First-principles data

We ran vdW-DF on MgLiAgTiSe4 (space group I-4) and found that its E_form is -1.05 eV per atom.
We ran LAK on ZnPd2In (space group Fm-3m) and found that its electronic DOS in a window of about ±0.2 eV centered on the Fermi energy is 0.361 states/eV per atom and its Fermi-surface average of v_F is 10.15 10⁵ m/s.
We ran HSE06 hybrid DFT on Zr5Ga (space group P4/mmm) and found that its atomic volume is 22.0 Å³/atom.
When MgO (space group Fm-3m) (biaxially strained by +2.4% in the (110) plane) is calculated with r2SCAN meta-GGA, the atomic volume is 9.6 Å³/atom. When unstrained MgO (Fm-3m) is measured, the volume is 9.31 Å³/atom (296 K, diffraction).
When Ga2SSe2 (space group I41md) is calculated with DFT (PBEsol), the atomic volume is 27.2 Å³/atom.
We ran r2SCAN+SOC on RbBa2TlI6 (space group R3) and found that its E_form is -1.83 eV per atom.
When AlIn3Te4 (space group Pm-3m) is calculated with PET-OMAD-S (machine-learned potential), the atomic volume is 28.0 Å³/atom.
We ran DFT-LDA on Mg2Zn2CdS5 (space group Cm) (remark: doubtful: it includes the strain energy of another functional's geometry) and found that its E_form is -1.08 eV per atom.
We ran PET-OMat-S (machine-learned potential) on Al2RuCu (space group Fm-3m) (lattice parameters set to Ti2RuCu values) and found that its wavenumber of the lowest-lying optical phonon at the Brillouin zone centre (negative if imaginary) is 114.5 1/cm.
When Hf2Ge (space group I4/mcm) is calculated with HISS+SOC, the electronic DOS in a window of about ±0.2 eV centered on the Fermi energy is 0.319 states/eV per atom.
We ran HSE06 hybrid DFT on ScHf3C2S2 (space group P3m1) and found that its electronic DOS in a window of about ±0.2 eV centered on the Fermi energy is 0.262 states/eV per atom.
We ran DFT-LDA on LaAgGa2Al (space group I-4m2) and found that its atomic volume is 19.3 Å³/atom.
When Pt2In2Sn (space group P-3m1) is calculated with rSCAN, the electronic DOS in a window of about ±0.2 eV centered on the Fermi energy is 0.302 states/eV per atom.
When Bi2PS (space group R-3m) is calculated with HSE06 hybrid DFT, the electronic DOS in a window of about ±0.2 eV centered on the Fermi energy is 0.360 states/eV per atom and the Fermi-surface average of v_F is 9.589 10⁵ m/s.
When NbAg (space group P4/nmm) is calculated with PET-OMat-S (machine-learned potential), the atomic volume is 18.0 Å³/atom.
We ran r2SCAN meta-GGA on Cd6S4TeSe (space group Cm) and found that its average electron effective mass is 0.13 m0.
We ran HSE06 hybrid DFT on BeCuGaTe3 (space group Cm) and found that its ⟨d_NN⟩ (Te site, 4-fold coordination) is 2.561 Å.
When Ti3C2Ga (space group P63/mmc) is calculated with r2SCAN meta-GGA, the crystallographic density D_x is 5.263 g/cm^3, the mean NN distance is 2.221 Å, the a-axis lattice constant is 3.078 Å, the lattice constant c is 18.25 Å and the ⟨d_NN⟩ (Ga site, 12-fold coordination) is 2.953 Å.
When MgHfF6 (space group R-3) (on the lattice of MgTiF6) is calculated with revPBE0+SOC, the computed minimum direct energy gap is 10.92 eV.
We ran DFT (PBEsol) on B2AsSb (space group P-4m2) (+4.5% shear strain between [100] and [001]) and found that its wavenumber of the lowest-lying optical phonon at the Brillouin zone centre (negative if imaginary) is 152.0 1/cm, its Tr(κ_L)/3 at 300 K is 262.8 W/(m·K), its κ_ph(300 K) perpendicular to the c axis is 298.3 W/(m·K), its lattice thermal conductivity κ_L along c at 300 K is 191.8 W/(m·K) and its directionally averaged lattice thermal conductivity at 300 K without isotope scattering is 334.8 W/(m·K).
When Ta2Se (space group P4/nmm) (biaxially strained by +3% in the (001) plane) is calculated with r2SCAN+D3(BJ), the wavenumber of the lowest-lying optical phonon at the Brillouin zone centre (negative if imaginary) is 44.21 1/cm.
We ran DFT (PBEsol) on In2GeS (space group I-42d) (remark: without LO-TO splitting) and found that its highest optical phonon frequency at Γ is 242 1/cm.
We ran r2SCAN meta-GGA on In3Ga4P6As (space group R3m) (remark: without LO-TO splitting) and found that its highest optical phonon frequency at Γ is 380 1/cm.
We ran PET-MAD-S 1.6 (machine-learned potential) on Cu4Sn (space group I4/m) (-0.8% biaxial strain in the (001) plane) and found that its strain energy is 0.402 meV atom⁻¹ and its half-trace of the in-plane stress tensor (compression negative) is -0.754 GPa.